pyrite-type GeN2, Br-on-Ge substitution (Br_Ge), 1/8 substitution; HSE06 hybrid DFT (remark: doubtful); calculated largest energy gap near the Fermi level: 0.732 eV
Fr2NbSeBr5 in I4mm; HSE12; calculated minimum direct energy gap: 2.845 eV
BaIr2BAs in I4mm, no. 107, Ge-on-As substitution (Ge_As), 1/5 substitution; HSE06 hybrid DFT; average DOS within approximately ±0.4 eV of the Fermi level: 0.275 states/eV per atom
Na3VO3S in R3c, Si substituting for V, 1 in 4; rMGGAC; calculated largest energy gap near the Fermi level: 3.518 eV; calculated occupied-unoccupied gap: 0.000 eV
RhTeCl in C2/m, no. 12, nanosheet, thickness of 3 layers; r²SCAN+D3(BJ); IP: 5.48 eV
NbVB (0 0 1) in I4/mmm, no. 139, t_film = 19.5 Å; WC (remark: doubtful: it includes the strain energy of another functional's geometry); E_surf: 3.31 J/m^2
PtCuAl6 in Pmmm, no. 47, neutral missing Cu atom (v_Cu), 32 atoms per supercell, pure elements as reference; DFT (PBEsol); E_form: 0.75 eV
CrPd3Pt in Cm; r2SCAN meta-GGA; average DOS within approximately ±0.4 eV of the Fermi level: 1.097 states/eV per atom; spin polarisation of the electronic states near the Fermi level: 47.48 %; Hill-averaged shear modulus GH: 52.99 GPa; VRH Young's modulus: 145.0 GPa; largest local spin magnetic moment μ_spin: 3.418 Bohr magnetons; mixing energy relative to CrPd4 and CrPt4 in the I4/m structure: -14.28 meV/atom
SnGe3Si in Cm, no. 8, neutral missing Ge atom (v_Ge) (next to 3 Si and 1 Sn), 30 atoms per supercell, pure elements as reference; HSE06 hybrid DFT (remark: doubtful: it includes the strain energy of another functional's geometry); E_form: 2.02 eV
MnNiSTe in R3m, neutral Ni-on-S antisite, 28-atom cell; rVV10; average DOS within approximately ±0.4 eV of the Fermi level: 0.622 states/eV per atom; spin polarisation of the electronic states near the Fermi level: 28.52 %; total spin magnetic moment of the cell: 24.95 Bohr magnetons; largest local spin magnetic moment μ_spin: 3.619 Bohr magnetons
Ca2CdSbBi in Cmc21, no. 36, neutral missing Cd atom (v_Cd), 30 atoms per supercell, pure elements as reference; HSE06 hybrid DFT (remark: doubtful: it includes the strain energy of another functional's geometry); E_form: 1.72 eV
WPt6Au in P4/mmm, no. 123, Cu-on-Au substitution (Cu_Au), 1/4 substitution; DFT (PBEsol); average DOS within approximately ±0.4 eV of the Fermi level: 0.738 states/eV per atom
SrCaPb in Pnma, no. 62, In-on-Pb substitution (In_Pb), 1/8 substitution; HSE06 hybrid DFT (remark: doubtful: it includes the strain energy of another functional's geometry); energy of substitution: 1.13 eV
HCoO2 (10-10) in R-3m, no. 166, t_film = 4.1 Å; r²SCAN+rVV10; calculated band-gap energy: 0.00 eV
Y3NiAl3Ge2 in P31m, no. 157, Si-on-Ge substitution (Si_Ge), 1/6 substitution; DFT (PBEsol); energy of substitution: 0.13 eV
TaRu3 in R-3m, (0001) surface, 21.9 Å film; r²SCAN+SOC; work function φ: 4.60 eV
Ga5AlP2Sb4 in P1, no. 1, neutral missing Ga atom (v_Ga) (site 2 of 3), 24 atoms per supercell, pure elements as reference; HSE06 hybrid DFT (remark: doubtful: it includes the strain energy of another functional's geometry); E_form: 3.30 eV
SbAsSe4 in Cm, no. 8; rev-vdW-DF2; average electron effective mass: 0.26 m_e
Au2Cu (0 1 0) in Pnma, no. 62, t_film = 4.0 Å; r2SCAN meta-GGA (remark: doubtful); work function φ: 5.10 eV
Cd5Se3Te2 (1 0 0) in I-4m2, no. 119, t_film = 6.6 Å; r2SCAN meta-GGA; E_surf: 0.34 J/m^2
TiNbSi2As2 in P4mm, no. 99; AM05; average DOS within approximately ±0.4 eV of the Fermi level: 0.313 states/eV per atom
Pb2SeTe (1 0 0) in Pmmn, no. 59, t_film = 17.7 Å; DFT (PBEsol); IP: 4.60 eV
epsilon-cobalt monosilicide, In-on-Co substitution (In_Co), 1/16 substitution; HSE06 hybrid DFT (remark: doubtful: it includes the strain energy of another functional's geometry); energy of substitution: 4.89 eV
ScIn2S4 in Imma, no. 74, Ga-on-In substitution (Ga_In) (4-fold site), 1/8 substitution; HSE06 hybrid DFT; average DOS within approximately ±0.4 eV of the Fermi level: 0.277 states/eV per atom
Nb2MoGa2 in P4/mbm, no. 127, neutral Nb on the Ga site (Nb_Ga), 30 atoms per supercell, pure elements as reference; r2SCAN meta-GGA; E_form: 3.42 eV
Cd3HgTe4 in P3m1, no. 156, neutral missing Cd atom (v_Cd) (site 3 of 3), 32-atom host supercell; DFT (PBEsol) (remark: doubtful); total spin magnetic moment of the cell: 0.488 Bohr magnetons; largest local spin magnetic moment μ_spin: 0.061 Bohr magnetons
Ga3Al19In2Sb24 in P31m, no. 157, short dopant–dopant distance; r²SCAN+D3(BJ)-ATM; calculated largest energy gap near the Fermi level: 0.758 eV; calculated occupied-unoccupied gap: 0.758 eV
Sn5S6Se4 in Cm; TASK; calculated largest energy gap near the Fermi level: 1.641 eV; calculated occupied-unoccupied gap: 1.641 eV; vs experimental value: SnS1.2Se0.8 (alloy, P-3m1): band gap 1.71 eV (300 K, piezoreflectance)
NiCuTe, film with its surfaces parallel to the (001) planes, ≈12-Å-thick layer with the outermost Cu substituted by Ag, indices in the ordered crystal's lattice basis; DFT-LDA; work function φ: 4.30 eV
Zr2SbP (11-20) in P63/mmc, no. 194, t_film = 5.7 Å; BEEF-vdW (remark: doubtful: it includes the strain energy of another functional's geometry); E_surf: 1.52 J/m^2
Ti3MoAl2 in Cmmm, no. 65; DFT (PBEsol); formation energy per atom: -0.38 eV per atom
WMoS2Te2 in Pm, no. 6, nanosheet, thickness of 3 layers; optB86b-vdW (remark: doubtful); electron affinity (EA): 5.04 eV